DFT results

formula	space group	system	functional	remark	result	experimental value
L10 NiFe	#123	(101)-oriented surface, d_slab = 10.3 Å	DFT-PBE	-	average distance from each atom to its closest neighbor 2.483 angstrom; distance between the top and bottom atomic planes of the slab 8.173 angstrom; separation of the closest pair of atoms 2.473 angstrom	-
monoclinic HfZr2TiN4	#10	-	DFT-PBE	-	ΔE_f -1.80 eV atom⁻¹	-
Al3Ni2	R-3m	(10-11) surface, 9.5 Å film	DFT-PBE	-	WF 4.30 eV	-
tetragonal WMoO6	#129	Mo-site Nb (NbMo), 1/4 substitution	PET-OMAD-S (machine-learned potential)	-	substitution energy -1.06 eV	-
monoclinic MgSiO3	#12	-	rigid-ion Morse (force field)	-	atomic volume 10.2 Å^3/atom	MgSiO3 (Pbca): volume = 10.42 Å³/atom (diffraction)
IrCo6	C2/m	(100) surface, 12.4 Å film	DFT-PBEsol	-	WF 4.79 eV	-
WMoSi4	-	(100)-oriented slab, t_film ≈ 8 Å, surface ∥ parent {001}_tet, Al replacing the outermost Si	DFT-PBE	-	WF 3.29 eV	-
rhombohedral MgCdSe2	#160	(11-20)-oriented surface, d_slab = 4.3 Å	PBE+D3(BJ)	doubtful: it includes the strain energy of another functional's geometry	surface formation energy 0.54 J/m2	-
Ge2SbAuTe5	P3m1	-	PET-OMat-S (machine-learned potential)	-	ΔE_f -0.07 eV atom⁻¹	-
monoclinic MgSc2GeO6	#14	O-site N (NO) (site 1 of 3), 1/24 substitution	DFT-HSE06	doubtful	calculated widest band gap in the vicinity of the Fermi level 2.974 eV	-
AgPb3	Fm-3m	-	DFT-r2SCAN	doubtful: the cell and its end members may not have kept one structure	enthalpy of mixing ΔH_mix with respect to pure Im-3m lead and Im-3m silver 132.6 meV per atom	-
tetragonal MgZn2O3	#119	neutral O vacancy (VO) (next to 2 Mg and 2 Zn), 30-atom host supercell, chemical potentials taken from the elemental phases	SevenNet-0 (machine-learned potential)	-	E_f 5.44 eV	-
triclinic TiGeSi2N4O2	#1	-	DFT-PBE	doubtful	conduction-band effective mass 1.49 m_0	-
hexagonal TaNbC2	#187	(11-20)-oriented surface, d_slab = 5.5 Å	DFT (LDA)	-	density of states N(E) averaged over approximately E_F ± 0.2 eV 0.276 states/eV per atom	-
B19 WIr	-	(100)-oriented surface, d_slab = 11.1 Å	DFT (LDA)	-	density of states N(E) averaged over approximately E_F ± 0.2 eV 0.724 states/eV per atom	-
TaMoS2Te2	P-6m2	neutral Mo vacancy, 24-atom cell	PBE+D3(BJ)	-	density of states N(E) averaged over approximately E_F ± 0.4 eV 0.836 states/eV per atom	-